First-principles data

compound, symmetry, case, functional, remark, IP [eV], experimental value
2H-SnS2, P-3m1, "sheet, 3 layers", PBE+D3(BJ), -, 6.7, "SnS2 (P-3m1): ionisation energy = 6.44 eV (single crystal, 300 K, slight surface contamination, possible band bending, XPS)"
ordered Sn₀.₅Ge₀.₅, R3̄m, "(112̄0) surface plane, hydrogen-terminated film, 8.5 Å thick", BLYP, -, 4.3, -
corundum-type In₂O₃, -, "(0001) surface plane, 7.3 Å thick film", GGA-PBEsol, -, 6.8, In2O3 (Ia-3): ionisation energy = 8.15 eV
ordered Sc₀.₅Al₀.₅N, R3̄m, "(101̄0) surface plane, 3.5 Å thick film", HSE, -, 4.7, -
NaLi2Sc3N3Cl3, Cm, "(010) surface, 15.0 Å film", HSEsol, -, 5.6, -
wurtzite AlAs, P63mc, "(11-20) surface, 8.0 Å film", GGA-PBEsol, -, 5.5, AlAs (F-43m): ionisation energy = 6 eV
CdO, F-43m, "(110) surface, 9.0 Å film", GGA-PBE, -, 5.6, -
YNbO₄, P2₁, "(100) surface plane, 5.1 Å thick film", vdW-DF-C09, -, 6.7, -
ordered Ga₀.₅Al₀.₅P, P3m1, "(112̄0) surface plane, 3.9 Å thick film", GGA-PBEsol, -, 5.8, -
CaPbS₂, R3̄m, "(112̄0) surface plane, 8.1 Å thick film", HSE06@PBE, -, 4.8, -
GeSb₂Se₄, R3m, "atomically thin sheet, 1-layer", r²SCAN, doubtful, 4.9, -
GaAlAsSb, P3m1, "(11-20) surface, 6.3 Å film", HSEsol, -, 5.5, -
PtPdS₄, P2/m, "atomically thin sheet, 1-layer", LDA, -, 6.2, -
GaN, -, "(101̄0) surface plane, 13.8 Å thick film", HSE06@PBE, -, 6.5, GaN (P63mc): ionisation energy = 7.5 eV (p-type; sum of electron affinity and band gap)
4H-Ge, P6₃/mmc, "(0001) surface plane, hydrogen-terminated film, 19.7 Å thick", r²SCAN, -, 4.4, -
NaBiS₂, R3̄m, "(112̄0) surface plane, 16.1 Å thick film", HSE, -, 5.3, -
wurtzite AlP, P6₃mc, "(101̄0) surface plane, 13.5 Å thick film", HSE06@PBE, -, 6.1, -
MoSeTe, Pmn2₁, "atomically thin sheet, thickness of 2 layers", rVV10, doubtful, 5.0, -
CuTeBr, Fddd, "atomically thin sheet, thickness of 2 layers", PBE+D3(BJ), -, 5.1, -
xenotime-type ScPO₄, -, "(110) surface plane, 7.0 Å thick film", RPBE, -, 7.6, -
4H-ZnSe, -, "(101̄0) surface plane, 6.9 Å thick film", HSE06@PBE, -, 6.3, ZnSe (F-43m): ionisation energy = 6.76 eV
MgTa₂O₆, P4₂/mnm, "(001) surface plane, 18.4 Å thick film", MS2, -, 7.6, -
α-GeSe, Pnma, "atomically thin sheet, thickness of 2 layers", r²SCAN, -, 4.7, "GeSe (orthorhombic layered, Pnma): ionisation energy = 5.48 eV (XPS)"
SrPSe₃, -, atomically thin sheet, GGA-PBEsol, -, 5.8, -